First-principles data

With PBEsol, we obtain for Zn3HgTe4 [P6_3mc, #186] a c13 of 27.60 GPa, a c33 of 92.88 GPa and a c44 of 17.17 GPa.
With PBE, we obtain for Al3AsSb2 [Imm2, #44] (-1% biaxial strain in the (001) plane) a mean atomic volume of 28 A^3/atom.
Calculations on NbSiC2 [P-4m2, #115] with PBE yield a density of electronic states g(E) within roughly 0.2 eV on either side of the Fermi level of 0.658 states/eV per atom and an average electron speed at the Fermi level of 3.352 10⁵ m/s.
With BLYP, we obtain for W2SO9 [Cmmm, #65] a mean atomic volume of 14 A^3/atom.
With PET-OMat-S (machine-learned potential), we obtain for rock-salt TaC [Fm-3m] (+1.5% biaxial strain in the (110) plane) a mean atomic volume of 11 A^3/atom. In the lab, unstrained TaC (Fm-3m) shows a volume of 11.04 Å³/atom (diffraction).
Calculations on FeZnO2 [P-6m2, #187] with vdW-DF-cx (remark: not the ground state) yield a mean atomic volume of 11 A^3/atom.
Calculations on Pd7Se2 [P2_1/c, #14] (-3.6% biaxial strain in the (010) plane, other dimensions held) with PBE yield a density of electronic states g(E) within roughly 0.4 eV on either side of the Fermi level of 0.516 states/eV per atom.
Calculations on Ca3AsPO8 [R3m, #160] (on the lattice of Ca3SbPO8) with LDA yield a calculated minimum direct energy gap of 3.817 eV.